First-principles data

[LDA] MoAlB MAB phase: cell volume per atom = 11.2 Å^3/atom [observed: volume 11.61 Å³/atom (diffraction)]
[LDA] spinel NiCo2S4: cell volume per atom = 13.6 Å^3/atom
[GGA-PBEsol] Pt2SSeTe2 (space group P3m1, #156): cell volume per atom = 21.0 Å^3/atom
[LDA] In2O2ClBr (space group Pmm2, #25): cell volume per atom = 19.6 Å^3/atom
[GGA-PBEsol] tetragonal AgO: cell volume per atom = 13.2 Å^3/atom [observed: volume 13.31 Å³/atom (diffraction)]
[PET-OMAD-S (machine-learned potential)] zinc-blende GaN (space group F-43m, #216): cell volume per atom = 11.4 Å^3/atom [observed: GaN (P63mc): volume 11.52 Å³/atom (diffraction)]
[MACE-MPA-0+D3(BJ) (machine-learned potential)] Cd5Hg3SSeTe6 (space group P1, #1): cell volume per atom = 33.0 Å^3/atom
[GGA-PBEsol] YSc2In3N6 (space group C2/m, #12): cell volume per atom = 12.4 Å^3/atom